Compound; Symmetry; System; measured; Functional; Remark; Atomic volume [A^3/atom]
CaGa₄O₇; C2/c; +1.6% uniaxial strain along [100]; unstrained CaGa4O7 (C2/c): volume 13.36 Å³/atom (diffraction); DFT (r2SCAN); -; 13.7
TaRuCo2; P4/mmm; +1.2% uniaxial strain along [100]; -; DFT (PBEsol); -; 12.6
H₁₆Na₂O₁₂S; P1̄; +1.5% biaxial strain in the (001) plane; unstrained H16Na2O12S (P-1): volume 8.45 Å³/atom (293 K, diffraction); HSE06+D3; -; 8.5
AlPd₂Pt; Fmmm; -; -; PET-MAD-S 1.6 (machine-learned potential); -; 14.7
Yb3Ag2HgGe3; Imm2; -; -; DFT (PBEsol); -; 20.4
MoNb₇; P4/mmm; -; -; GFN1-xTB (tight binding); -; 18.6
AlIrMgRh; F4̄3m; +2% biaxial strain in the (001) plane; -; optB88-vdW; -; 14.7
F₅GeK₂NaO; I4mm; -; -; hybrid DFT (HSE06); -; 14.3
FeMnNi3; Cmcm; at 7.5 GPa; -; MEAM (force field); doubtful: it relaxed to a cell whose proportions differ from the given one's by over 8%; 11.0
InGa3N2As2; Cmm2; -; -; OFR2; -; 17.5
C₂₂H₁₈O₂; P1̄; at 4 GPa; C22H18O2 (P-1) at ambient pressure: volume 9.35 Å³/atom (100 K, diffraction); SevenNet-l3i5+D3(BJ) (machine-learned potential); -; 7.5
C₅Nb₂Ta₂; Cm; +2.4% biaxial strain in the (001) plane; -; PET-OMat-S (machine-learned potential); -; 12.6
MgO₆Ta₂; P4₂/mnm; -1.5% uniaxial strain along [110]; unstrained MgO6Ta2 (P42/mnm): volume 11.38 Å³/atom (diffraction); DFT (PBEsol); -; 11.3
InIrLi2; I4/mmm; -; InIrLi2 (Fm-3m): volume 17.01 Å³/atom (diffraction); PET-OMat-S (machine-learned potential); -; 15.7
InNV₃; Pm3̄m; -; -; DFT (r2SCAN); -; 12.9
CsF₆MnV; P3̄1c; -; -; DFT (r2SCAN); -; 18.7
CaLa2Ag6; P6/mmm; -1.6% uniaxial strain along [11-20]; -; hybrid DFT (HSE06); -; 25.1
SrZnF4; I41/a; +1.5% biaxial strain in the (100) plane; unstrained SrZnF4 (I41/a): volume 14.42 Å³/atom (diffraction); DFT (r2SCAN); -; 14.6
AgIn₂Ni; P3m1; at 4 GPa; -; DFT (PBEsol); -; 17.8
CoIr₅Ta₂; Amm2; -; -; DFT (PBEsol); -; 14.2
C6N6O3; P21; +2.25% biaxial strain in the (001) plane; -; r2SCAN+rVV10; -; 12.8
Rh; Fm-3m; -1% biaxial strain in the (110) plane; unstrained Rh (Fm-3m): volume 13.75 Å³/atom (diffraction); AM05; -; 13.2
PtAlIn; P4/nmm; +1.5% uniaxial strain along [100]; -; r2SCAN-L; -; 19.8
O₉Sr₃Ti₂Zr; Cmmm; at 6 GPa; -; rigid-ion Morse (force field); -; 12.4
Hf₃S₅Se₅Ti₂; Cm; -; -; BEEF-vdW; -; 24.6
CoO₆PSr₂; Fm3̄m; -; -; PET-OMat-S (machine-learned potential); -; 11.2
Pb₃Pt₂; P3̄m1; -; -; PET-OMat-S (machine-learned potential); -; 25.3
I₆K₂PbSr; Fm3̄m; -; -; DFT (r2SCAN); -; 51.8
SnC2N2Se2; P-1; at 2 GPa; -; rev-vdW-DF2; -; 19.1
H₆InLa; R3̄m; -; -; r2SCAN+rVV10; -; 10.8
TiRuAl; Amm2; -; -; DFT (PBEsol); -; 15.2
Ca3PbSe4; P4/mmm; -; -; DFT (PBEsol); -; 26.3